First-principles data

We ran r²SCAN+rVV10 with HSE06 band edges on a Mo0.75W0.25S2/PtSe2 van der Waals heterostructure and found that its electron barrier from the lower sheet into the upper is 0.0701 eV.
We ran r²SCAN+rVV10 with HSE06 band edges on ZnSnP2(100) (I-42d)/LaSF(001) (P4/nmm) and found that its valence offset (film less substrate) is 1.17 eV and its conduction offset (film less substrate) is 0.533 eV.
We ran r²SCAN+rVV10 with HSE06 band edges on ML phosphorene/As(0001) (remark: this method failed a lab check: a barrier's change between two contacts, against spectra) and found that its electron barrier is 0.576 eV and its hole barrier is 0.941 eV.
When an Ag(111) (Fm-3m)/Te2O5(001) (P21) stack is calculated with r²SCAN+rVV10 (remark: this method failed a lab check: work of separation), the work of separation is 0.825 J/m².
We ran DFT (r2SCAN) on ZnCN2 in I-42d and found that its volume is 13.1 Å³/atom. In experiments on it, the volume is 13.16 Å³/atom (293 K, diffraction).
We ran r²SCAN+rVV10 on a NiAs(10-10) (P63/mmc)/InF3(0001) (R-3c) stack and found that its shortest distance across is 1.97 Å and its interface dipole is -1.30 eV.
We ran r²SCAN+rVV10 on a W(110)/Ta2O5(111) stack (remark: this method failed a lab check: a work of adhesion's change between two substrates) and found that its work of separation is 1.81 J/m², its work of adhesion (at most twice the metal's surface energy) is 1.81 J/m² and its contact angle is 122 degrees.
We ran HSE06 with r²SCAN's spin-orbit shift on LaOI on In2Se3-oct and found that its theoretical lower sheet's gap is 1.50 eV and its theoretical upper sheet's gap is 4.50 eV.
We ran r²SCAN+rVV10 on a TiAl(110) (P4/mmm)/PbZrO3(001) (Pbam) stack, coincidence cell 2 (remark: this method failed a lab check: work of separation) and found that its work of separation is 1.98 J/m².
We ran r²SCAN+rVV10 on Ge3Te2Se in P-3m1, No. 164 and found that its density is 6.21 g/cm³, its energy above competing phases is 64 meV/atom and its cohesive energy is 3.38 eV/atom.
We ran r²SCAN+rVV10 on a Lu2WO6(100) (P2/c)/InF3(01-12) (R-3c) stack, coincidence cell 2 and found that its shortest distance across is 2.03 Å and its interface dipole is -1.99 eV.
When a WSi2N4/ZrNBr van der Waals heterostructure is calculated with HSE06 with r²SCAN's spin-orbit shift, the theoretical lower sheet's gap is 2.58 eV and the theoretical upper sheet's gap is 2.73 eV.
When InAlSe3 in P61, No. 169 is calculated with derived from HSE06 and from an estimate of the branch point (r²SCAN+rVV10), the shifted height of the branch point above the conduction-band bottom is -1.133 eV.
When the Ba0.5Ca0.5HfO3/SrSnO3 heterojunction grown on SrZrO3(001) is calculated with a dielectric-dependent hybrid with spin–orbit coupling (remark: this method failed a lab check: barrier for electrons), the electron barrier from the first layer into the second is -2.15 eV.
We ran r²SCAN+rVV10 on a CdP2(100) (Pna21)/BaTiO3(110) (P4mm) stack and found that its work of separation is 0.854 J/m², its shortest distance across is 2.21 Å and its interface dipole is 0.693 eV.
We ran DFT (r2SCAN) on ScTi4N5 in Immm and found that its energy of formation is -1.98 eV/atom.